r2SCAN+rVV10 gives orthorhombic Sr₂CaTe₃ in Immm, orthorhombic an E_form of -1.99 eV per atom.

r2SCAN+rVV10 gives orthorhombic Ge₂S₃ in Pnma, orthorhombic a calculated hydrostatic deformation potential of the lowest direct gap (dE/d ln V) of 1.54 eV and a K of 24.5 GPa.

r2SCAN+U shifted to the HSE06 gap predicts that MnIn(BO3)2 in P-1 has an E_onset (direct absorption, α = 1/μm) of 3.25 eV, a calculated absorption edge offset above Eg of 0.10 eV, an E_onset (direct absorption, α = 10/μm) of 4.16 eV, a direct optical absorption coefficient α at λ = 589 nm of 0.00 per μm and an ideal PCE at 0.5 μm absorber thickness (direct transitions only) of 1.4 %.

r2SCAN predicts that trigonal AgAl₂ in P3̄m1, trigonal has a calculated band-gap energy of 0.00 eV.

r2SCAN predicts that Ca(OH)2 in C2/c has a K/μ of 1.84, a longitudinal speed of sound of 6.15 km s⁻¹, a shear sound velocity of 3.45 km s⁻¹, an average acoustic velocity of 3.84 km s⁻¹, a Debye temperature θD of 537 K and a minimum lattice contribution to the thermal conductivity of 1.6 W/(m K). As measured, Ca(OH)2 (P-3m1) has a longitudinal speed of sound of 5.15 km/s (single crystal, Brillouin scattering) and a transverse speed of sound of 3.08 km/s (single crystal, Brillouin scattering).

HSE06 predicts that Ta2PdSe7 in C2/m has a calculated SOC-corrected band gap of 0.00 eV.

r2SCAN predicts that monoclinic Cs₂SrNb₂O₇ in C2/m, monoclinic has an E_form of -2.84 eV per atom.

r2SCAN+U predicts that tetragonal MnSnO₄ in I4̄m2, tetragonal has an E_form of -1.76 eV per atom.

r2SCAN shifted to the HSE06 gap gives monoclinic Ba₃YPtRuO₉ in C2/m, monoclinic a b-axis refractive index at 589 nm of 2.38, a n(589 nm) at 6° from the a axis of 2.42 and a refractive index at 589 nm approximately along c* of 3.16.

r2SCAN gives Sr2NiZn4Ga3 in P-4m2 an interband ε2 at 3 eV of 9.8 and an interband ε2 at 5 eV of 6.4.

r2SCAN gives monoclinic PuOF₂ in C2/c, monoclinic a 300 K effective density of valence-band states NV of 9.7e+19 per cm³, a splitting between the top valence band and the next same-spin band of 0.15 eV and an energy distance to the opposite-spin VBM of 1.54 eV.

r2SCAN predicts that orthorhombic Y₃Mg₂Pt₃In in Amm2, orthorhombic has a nearest-neighbour bond length d(Mg–Pt) of 2.69 angstrom, a nearest-neighbour bond length d(Pt–In) of 2.79 angstrom and a nearest-neighbour bond length d(Y–Pt) of 2.98 angstrom.

HSE06 gives RbNiIrCl6 in P312 a calculated smallest valence-to-conduction band separation at the same k-point of 3.68 eV and a calculated SOC-corrected band gap of 3.41 eV.

r2SCAN predicts that triclinic Sr₂P₂TeO₉ in P1̄, triclinic has a C45 of -4.7 GPa, a C46 of 8.9 GPa and a C56 of -1.6 GPa.

r2SCAN predicts that triclinic CaCuHg₂F₈ in P1̄, triclinic has a DOS effective mass md* of the conduction band of 0.54 m_e, a Nc at room temperature of 1e+19 per cm³, a spacing of the two lowest conduction bands in the spin channel of the CBM of 0.35 eV, an energy of the opposite-spin conduction band minimum above the CBM of 0.13 eV, a hole mass of 13 m_e and an effective hole mass for density of states calculations of 11 m_e.

r2SCAN predicts that monoclinic Ca₂RuIrO₆ in C2/m, monoclinic has a magnetic moment of 0.00 μ_B/atom.